Measurements on ZnS (P63mc) at ambient pressure find a volume of 19.81 Å³/atom (diffraction).
Q: What does DFT-PBE give for zinc monosulfide [No. 225] (12 GPa)?
A: The cell volume per atom is 15.1 Å3/atom.

Q: What does PET-OMat-S (machine-learned potential) give for CoNi2Cu2 [R-3m]?
A: The cell volume per atom is 11.2 Å3/atom.

Q: What does DFT-PBE give for TaMo2 [No. 139]?
A: The cell volume per atom is 16.5 Å3/atom.

Q: What does DFT-PBEsol give for AuCu5Sn6 [No. 164] (+1.5% equibiaxial strain in (10-10))?
A: The cell volume per atom is 19.2 Å3/atom.

In experiments on Rb2PdC2 (P-3m1), the volume is 26.30 Å³/atom (diffraction).
Task: estimate the PET-OMAD-S (machine-learned potential) result for Rb2PdC2 [No. 164].
Answer: cell volume per atom 25.8 Å3/atom

Q: What does rev-vdW-DF2 give for InGaNSb [Pmm2]?
A: The cell volume per atom is 21.9 Å3/atom.

When BaFI (P4/nmm) is measured, the volume is 28.74 Å³/atom (diffraction).
Q: What does optB88-vdW give for matlockite-type BaFI?
A: The cell volume per atom is 29.2 Å3/atom.

Q: What does DFT (LDA) give for SnPb2Si3Ge6 [P31m] (-2.4% biaxial strain in the (0001) plane)?
A: The cell volume per atom is 23.4 Å3/atom.